crystal & symmetry & case & theory & cell volume per atom [Å3/atom] & experimental value \\
\hline
cubic perovskite PbHfO3 & - & - & revPBE & 15 & PbHfO3 (Pbam): volume 13.97 Å³/atom (diffraction) \\
TiCoIrAl & Pmmm, #47 & - & DFT-PBEsol & 13 & - \\
CaLaAlO4 & I4mm, #107 & - & DFT (r2SCAN) & 12 & - \\
GeSi2N4 & Cc, #9 & -2% biaxial strain in the (001) plane & GFN1-xTB (tight binding) & 11 & - \\
CuCo2 & P-6m2 & - & DFT-PBE & 11 & - \\
Ge3Pb2C3 & P3m1, #156 & - & DFT-PBEsol & 17 & - \\
Co4Rh3Al7 & P3m1 & - & SevenNet-l3i5 (machine-learned potential) & 14 & - \\
ordered Cd0.75Hg0.25Te & P3m1, #156 & -0.5% biaxial strain in the (0001) plane & Stillinger-Weber (force field) & 34 & - \\